1. Ba2HgCdO4 in P4/mmm: HSE06 hybrid DFT computed least direct gap 1.40 eV
2. alpha-cristobalite gallium phosphate: r2SCAN meta-GGA computed least direct gap 5.36 eV; vs measured: GaPO4 (P3121): band gap 7.1 eV
3. S2Br2 (disulfur dibromide) in Aea2: HSE06 hybrid DFT computed least direct gap 3.49 eV
4. Rb2Te3 in Pmmn: HSE06 hybrid DFT computed least direct gap 1.50 eV
5. LiLa2VO6 in P21/c: HSE06 hybrid DFT computed least direct gap 3.29 eV
6. HfW2O8 (hafnium tungstate) in P213: r2SCANh computed least direct gap 5.36 eV, density 5.84 g/cm³, energy above competing phases 39 meV/atom
7. alpha-quartz germanium dioxide: r2SCAN meta-GGA computed least direct gap 4.28 eV; vs measured: band gap 6.6 eV (hexagonal, quartz type)
8. Cs2NaGaF6 in C2/m: HSE06 hybrid DFT computed least direct gap 7.89 eV